- B2 caesium bromide, pressure: 2 GPa: GW (G₀W₀@PBE) calculated smallest direct gap 6.727 eV; vs lab value: CsBr (CsCl type, Pm-3m) at ambient pressure: band gap = 7.3 eV (mostly low-temperature values)
- Al2GaPSb2 in #8, fixed GaAl2AsSb2 cell: LDA calculated smallest direct gap 0.862 eV
- NaN3 in R-3m: GGA-PBEsol calculated smallest direct gap 4.422 eV
- potassium sodium copper oxide (KNa2CuO2) in #107, pressure: 8 GPa: GGA-PBEsol calculated smallest direct gap 2.298 eV
- ferroelectric sodium nitrite, ε_biax = +0.5% in the (010) plane: r²SCAN calculated smallest direct gap 2.961 eV; vs lab value: unstrained NaNO2 (Imm2): optical gap = 3.22 eV (77 K, optical absorption onset)
- InGaN2 in R-3m: HSE06@PBE calculated smallest direct gap 1.654 eV; vs lab value: In0.5Ga0.5N (alloy, wurtzite, P63mc): band gap = 1.75 eV (film, 295 K, optical absorption)
- ordered Sc0.5Al0.5N in #156: LDA calculated smallest direct gap 3.283 eV
- cristobalite-type boron arsenate in #82, ε_biax = +0.5% in the (001) plane: GGA-PBEsol calculated smallest direct gap 4.800 eV